{"compound": "SeTeW", "system": "sheet, under an in-plane biaxial strain of +1%", "method": "HSE", "theoretical Eg^dir [eV]": 1.839}
{"compound": "Ag6InSn", "space_group": "P4/mmm", "method": "SevenNet-0 (machine-learned potential)", "remark": "without LO-TO splitting", "ω_max(Γ) [1/cm]": 123}
{"compound": "Bi2O7Os2 pyrochlore", "method": "r²SCAN", "remark": "doubtful", "shortest Os–neighbor distance in the first coordination shell [Å]": 2.005, "maximum first-shell bond length around osmium [Å]": 2.005}
{"compound": "monoclinic GeIr4Pd4Si7", "space_group": "Pm", "system": "applied [010]–[001] shear of +4.5%", "method": "PW91", "theoretical E_gap [eV]": 0.00}
{"compound": "PtPdSi", "space_group": "F-43m", "method": "GGA-PBE", "ρ_calc [g/cm3]": 11.57, "⟨dNN⟩ [Å]": 2.486, "lattice parameter along the a axis [Å]": 5.741, "mean distance d_avg of the 4 nearest atoms from the Pd site [Å]": 2.486}
{"compound": "tetragonal Mg2O4Ti", "system": "ε_biax = -4.5% in the (001) plane", "method": "AM05", "CBM effective mass [m_0]": 3.32}
{"compound": "hexagonal Ti7V", "space_group": "P-6m2", "system": "ε_biax = +2% in the (0001) plane", "method": "DFT-LDA", "mean density of states in a window of roughly ±0.2 eV centred on EF [states/eV per atom]": 1.390}
{"compound": "Mg2ZrSiO6", "space_group": "R3", "method": "r²SCAN", "ρ_calc [g/cm3]": 4.427, "⟨dNN⟩ [Å]": 1.875, "lattice parameter along the a axis [Å]": 5.069, "cell parameter along the c axis [Å]": 13.35, "mean distance d_avg of the 6 nearest atoms from the Zr site [Å]": 2.119}
{"compound": "Ag", "space_group": "P6/mmm", "method": "GGA-PBEsol", "V/N [Å³ per atom]": 17.0, "lab value": "Ag (Fm-3m): volume 17.05 Å³/atom (293 K, diffraction)"}
{"compound": "monoclinic MoS2Se2W", "space_group": "Cm", "system": "uniaxial [001] strain of +3.6%", "method": "GFN1-xTB (tight binding)", "theoretical E_gap [eV]": 1.06, "lab value": "MoS2Se2W (alloy, P63/mmc): optical gap 1.74 eV (nanostructure, UV-Vis absorbance)"}
{"compound": "rock-salt PbSe", "space_group": "Fm-3m", "system": "+2% biaxial strain in the (111) plane", "method": "GGA-PBE", "minimum optical phonon frequency ω_min at the Γ point (imaginary modes negative) [1/cm]": -29.21}
{"compound": "willemite-II Si3N4", "space_group": "I-43d", "method": "AM05", "remark": "doubtful: it includes the strain energy of another functional's geometry", "formation energy [eV per atom]": -1.06, "lab value": "Si3N4 (P63): formation enthalpy -828 kJ/mol (powder, 298.15 K, fluorine combustion calorimetry)"}